formula  space group  functional  atomic volume [Å³ per atom]  observed
antiperovskite Fe3NiN  -  r²SCAN  10.7  -
BP3N6  P1  r²SCAN  9.9  -
PbCuF6  P-1  r²SCAN  13.8  -
MgH2  P63/mmc  r²SCAN  8.9  MgH2 (P42/mnm): volume = 10.27 Å³/atom (diffraction)
alpha-ZnC2O4·2H2O  -  r²SCAN+rVV10  8.9  volume = 9.58 Å³/atom (293 K, diffraction)
Bi2O2Se (bismuth oxyselenide)  Pnma  r²SCAN+rVV10  19.8  Bi2O2Se (I4/mmm): volume = 18.49 Å³/atom (diffraction)
Mg3Ti2B10  Cmmm  GGA-PBE  9.1  -
Ti2TaB6  P6/mmm  GGA-PBE  8.8  -
KCaN  P4/nmm  r²SCAN  20.8  -
TlH2PO4 (thallium dihydrogen phosphate)  P21  r²SCAN+rVV10  12.6  TlH2PO4 (P21/c): volume = 13.37 Å³/atom (300 K, diffraction)
TaVO5  Pnma  r²SCAN+U  16.4  volume = 16.19 Å³/atom (diffraction)
ordered MnGa0.5Al0.5  P4/mmm  r²SCAN  14.0  -
Gd3FeO6  Cmc21  r²SCAN  13.9  -
CsCl-type MgRh  Pm-3m  GGA-PBE  15.2  volume = 14.88 Å³/atom (diffraction)
Ag2Se (silver selenide)  Fm-3m  r²SCAN  21.8  Ag2Se (P212121): volume = 19.80 Å³/atom (diffraction)
K4Mn3FeTe8  C2  r²SCAN  33.3  -
Cs4SnF6  Cm  r²SCAN+rVV10  24.1  -
Fe3Ti3O10  Cm  r²SCAN+U  11.6  -
K2PdI5  P4/mcc  r²SCAN+rVV10  40.7  -
LaNi2  P6/mmm  GGA-PBE  19.4  LaNi2 (Fd-3m): volume = 15.86 Å³/atom (diffraction)
Co2Fe3AlO8  R3m  r²SCAN+U  10.4  -
Bi2O3 (bismuth(III) oxide)  Pnma  GGA-PBE  17.2  Bi2O3 (P-421c): volume = 16.91 Å³/atom (diffraction)
MgNiN  P42/mmc  GGA-PBE  12.2  -
ScNbNi2Sn2  R3m  r²SCAN  18.3  -